Simulation summary

Compound	Space group	System	Theory	Remark	Result	observed
trigonal Ti<sub>2</sub>HfCN<sub>2</sub>	P3m1	-	PET-OMAD-S (machine-learned potential)	-	volume 10.2 Å^3/atom	-
silver	-	at 7.5 GPa	r²SCAN	-	volume 16.3 Å^3/atom	Ag (Fm-3m) at ambient pressure: volume = 16.87 Å³/atom (diffraction)
α-titanium	-	-	GFN1-xTB (tight binding)	-	isotropic shear modulus μ (Hill approximation) 55.89 GPa; modulus of elasticity (Hill average) 149.4 GPa; stiffness matrix element C11 242.5 GPa; stiffness matrix element C12 119.0 GPa; stiffness matrix element C13 106.1 GPa; stiffness matrix element C33 227.6 GPa	shear modulus = 44 GPa (hexagonal), Young's modulus = 107 GPa (α (hcp), 298 K), C11 = 162 GPa (hcp alpha, single crystal, ultrasonic), C12 = 92 GPa (α, hexagonal close-packed, single crystal, 298 K, adiabatic), C13 = 69 GPa (α, hexagonal close-packed, single crystal, 298 K, adiabatic), C33 = 180.7 GPa (single crystal)
Sr2ZrGeO6	Fm-3m	-	revPBE	-	calculated VBM–CBM gap 3.91 eV	-
Cd2SeTe	P3m1	at 2 GPa	GGA-PBEsol	-	lowest zone-center optical phonon frequency (negative if imaginary) 21.86 cm^-1	-
SrRuO3	I4/mcm	+2.4% uniaxial strain along [100], other dimensions held	GGA-PBEsol	-	density of states within about 0.2 eV of the Fermi energy 0.562 states/eV per atom; spin polarization ratio near the Fermi energy -21.64 %; maximum atom-resolved spin moment 1.113 Bohr magnetons; strain energy 5.314 meV per atom; uniaxial stress (tension positive) 6.221 GPa	SrRuO3 (Pnma): ordered moment = 1.4 μB (for Ru, at a low temperature, by neutron diffraction, on a powder)
monoclinic Ti<sub>5</sub>Nb<sub>2</sub>NiSi<sub>8</sub>	Pm	-	PET-OMat-S (machine-learned potential)	-	K<sub>0</sub> 135 GPa	-
hexagonal CoCu	P6<sub>3</sub>/mmc	-	MEAM (force field)	-	isotropic shear modulus μ (Hill approximation) 67.87 GPa; modulus of elasticity (Hill average) 182.6 GPa; stiffness matrix element C11 301.9 GPa; stiffness matrix element C12 148.5 GPa; stiffness matrix element C13 145.9 GPa; stiffness matrix element C33 288.2 GPa	-
trigonal Al<sub>3</sub>PAsSb	P3m1	at 8 GPa	GGA-PBE	-	volume 22.3 Å^3/atom	-
tetragonal Ba<sub>2</sub>RuNbO<sub>6</sub>	P4/mmm	+3% uniaxial strain along [110]	LDA	-	magnetic moment 0.06 μB/atom	-
La3FeAl2O9	Cmmm	-	LDA	-	magnetic moment 0.09 μB/atom	-
monoclinic TiSiP<sub>2</sub>I<sub>2</sub>	Pm	at 0.5 GPa	r2SCAN+D3(BJ)	-	maximum distance from Ti to its first-shell neighbors 2.915 angstrom; volumetric strain -2.854 %	-
wurtzite aluminum antimonide	-	-	GGA-PBE	-	volume 30.4 Å^3/atom	AlSb (F-43m): volume = 28.86 Å³/atom (diffraction)
zinc selenide	-	-1% biaxial strain in the (001) plane	RPBE	-	volume 25.1 Å^3/atom	unstrained ZnSe (F-43m): volume = 22.76 Å³/atom (diffraction)
monoclinic Cs<sub>4</sub>Co<sub>2</sub>O<sub>5</sub>	C2/c	-	PBE+U	-	volume 23.1 Å^3/atom	-
AuPbAlAs2	Pmmm	-	SCAN	-	density of states within about 0.2 eV of the Fermi energy 0.324 states/eV per atom	-
TiSi4C5	R3m	-	GFN1-xTB (tight binding)	without LO-TO splitting	highest Γ-point phonon frequency 795 cm^-1	-
tetragonal Mn<sub>3</sub>Ir<sub>3</sub>Sn<sub>2</sub>	P4mm	-	r²SCAN	-	calculated VBM–CBM gap 0.00 eV	-
rhombohedral Cs<sub>4</sub>MgAs<sub>2</sub>Cl<sub>12</sub>	R-3m	-	HSE06@PBE	-	calculated VBM–CBM gap 4.14 eV	-
rhombohedral lead metaniobate	R3	-	r²SCAN	-	directional harmonic mean hole mass ⟨1/m<sub>h</sub>*⟩⁻¹ 2.077 m0	-
tetragonal Na<sub>2</sub>La<sub>2</sub>Mn<sub>3</sub>O<sub>10</sub>	I4/mmm	-	r²SCAN	-	maximum atom-resolved spin moment 2.940 Bohr magnetons	-
wurtzite lithium fluoride	-	+2% biaxial strain in the (0001) plane, other dimensions held	GGA-PBEsol	without LO-TO splitting	highest Γ-point phonon frequency 506 cm^-1	unstrained LiF (Fm-3m): highest zone-centre phonon = 305.2 cm⁻¹
NbW<sub>2</sub>S<sub>6</sub>	-	2D form, +2% biaxial strain in its plane	r2SCAN+rVV10	-	E<sub>vac</sub> − E<sub>F</sub> 5.97 eV	-
trigonal Co<sub>2</sub>PtSi<sub>6</sub>	P-3m1	-	MACE-MPA-0 (machine-learned potential)	-	volume 14.1 Å^3/atom	-
zinc-blende ZnS	-	at 6 GPa	GGA-PBEsol	-	volume 18.0 Å^3/atom	ZnS (F-43m) at ambient pressure: volume = 19.09 Å³/atom (diffraction)
rhombohedral BaB<sub>2</sub>ZrO<sub>6</sub>	R-3	-3% biaxial strain in the (0001) plane	PET-OMAD-S+D3(BJ) (machine-learned potential)	-	volume 12.6 Å^3/atom	unstrained BaB2ZrO6 (R3c): volume = 13.07 Å³/atom (diffraction)
tetragonal MnCoPt<sub>6</sub>	P4mm	+1% uniaxial strain along [100]	GGA-PBEsol	-	volume 14.3 Å^3/atom	-
monoclinic ordered W<sub>0.5</sub>Mo<sub>0.5</sub>O<sub>3</sub>	P2<sub>1</sub>	-1% biaxial strain in the (001) plane	GGA-PBEsol	-	maximum distance from O to its first-shell neighbors 2.078 angstrom; perpendicular strain ε<sub>⊥</sub> along the (001) normal 2.836 %	-
Na2LiF3	P-3m1	+2% biaxial strain in the (0001) plane, other dimensions held	PBEsol+D3(BJ)	without LO-TO splitting	highest Γ-point phonon frequency 513 cm^-1	-
rhombohedral IrCo<sub>2</sub>NiSi<sub>8</sub>	R3m	-	SevenNet-l3i5 (machine-learned potential)	-	volume 13.6 Å^3/atom	-
gamma′-TaCo<sub>3</sub>	-	-	r²SCAN	-	density of states within about 0.2 eV of the Fermi energy 0.803 states/eV per atom; average Fermi velocity 2.911 10⁵ m/s	-
orthorhombic ordered In<sub>0.75</sub>Ga<sub>0.25</sub>P<sub>0.5</sub>As<sub>0.5</sub>	Amm2	at 1 GPa	HSE06@PBE	-	calculated VBM–CBM gap 0.88 eV	-